MgIn2Se4 (R-3m) by r²SCAN+D3(BJ) → V/N 27.1 Å3/atom
Cr$_{4}$N (Cmmm), under an applied pressure of 2.5 GPa by MACE-MPA-0 (machine-learned potential) → V/N 10.3 Å3/atom
MgCd2WO6 (R3), at 2.5 GPa by r2SCAN → V/N 11.4 Å3/atom
Cs$_{2}$Na$_{2}$HfTe$_{4}$ (C222) by r2SCAN → V/N 44.5 Å3/atom
YAlGe (P$\bar{6}$m2) by GAM (remark: doubtful: it relaxed to a cell whose proportions differ from the given one's by over 8%) → V/N 19.7 Å3/atom [observed: YAlGe (Cmcm): volume = 20.31 Å³/atom (diffraction)]
Rh$_{5}$Zn (P4/mmm), +2.4% (001) biaxial strain by rVV10 → V/N 14.7 Å3/atom
KTl$_{3}$F$_{4}$ (Pm) by PBEsol+D3 → V/N 19.8 Å3/atom
IrAg2CuAl4 (P3m1) by vdW-DF-C09 → V/N 15.7 Å3/atom
CaLa$_{2}$InN (P4/mmm) by MS-B86bl → V/N 26.3 Å3/atom
MgB$_{2}$C$_{2}$ (Pnnm) by PBEsol → V/N 9.1 Å3/atom
cesium silver bismuth bromide (Fm$\bar{3}$m), under an applied pressure of 4 GPa by BLYP → V/N 34.9 Å3/atom
InAl$_{3}$P$_{2}$Bi$_{2}$ (Amm2) by r2SCAN → V/N 27.1 Å3/atom